Calculated properties

rock-salt ZrC
functional: MACE-MPA-0 (machine-learned potential)
G_H: 187.9 GPa
Young's modulus (Voigt–Reuss–Hill average): 459.8 GPa
stiffness matrix element C11: 528.4 GPa
stiffness matrix element C12: 151.7 GPa
stiffness matrix element C44: 187.6 GPa
polycrystalline Poisson's ratio ν (Hill average): 0.224
observed: shear modulus 162 GPa, Young's modulus 400 GPa (ceramic, typical value), C11 470 GPa (roughly, at room temperature, from phonon dispersion curves), C12 98.7 GPa (single crystal, 298 K, carbon-deficient, ZrC0.89 to ZrC0.94), C44 159.3 GPa (rock salt, single crystal), Poisson's ratio 0.19 (298 K)

MgCdSi2As4 (I-4)
functional: GGA-PBEsol
minimum optical phonon frequency ω_min at the Γ point (imaginary modes negative): 54.83 cm⁻¹

Sr2Ca2SiGe (Imma), +3% biaxial strain in the (001) plane
functional: HSE
calculated direct band gap: 1.165 eV
elastic strain energy: 7.681 meV atom⁻¹
mean in-plane stress (negative in compression): 1.245 GPa

GeSi₅ (No. 164)
functional: HSE
calculated VBM–CBM gap: 0.90 eV

Si₃N (No. 65)
functional: r2SCAN+rVV10
atomic volume: 33.0 Å3/atom

ordered InP₀.₂As₀.₈ (No. 166)
functional: r2SCAN+D3(BJ)
calculated VBM–CBM gap: 0.00 eV

Au₈Zn₂Cd (No. 12)
functional: vdW-DF3-opt2
remark: doubtful: it includes the strain energy of another functional's geometry
ΔE_f: -0.14 eV atom⁻¹

GeCl₂Br₂ (No. 15), at 3 GPa
functional: HSE06+D3
lattice constant a: 11.33 Å
b-axis length: 5.172 Å
c lattice constant: 10.20 Å
mass density: 3.757 g/cm³
mean distance to the closest neighbouring atom: 2.169 Å
distance from chlorine to the closest atom in its first coordination shell: 2.113 Å

WPt₇ (No. 225)
functional: BEEF-vdW
atomic volume: 15.9 Å3/atom

MnAg₈Cu₂ (No. 12)
functional: r²SCAN
atomic volume: 16.1 Å3/atom

CoNi₃Ge₂ (No. 99)
functional: WC
DOS within ~0.2 eV of E_F: 0.667 states/eV per atom

MgS (No. 186), started as P63mc
functional: HSE
atomic volume: 22.6 Å3/atom
observed: MgS (Fm-3m): volume 17.61 Å³/atom (diffraction)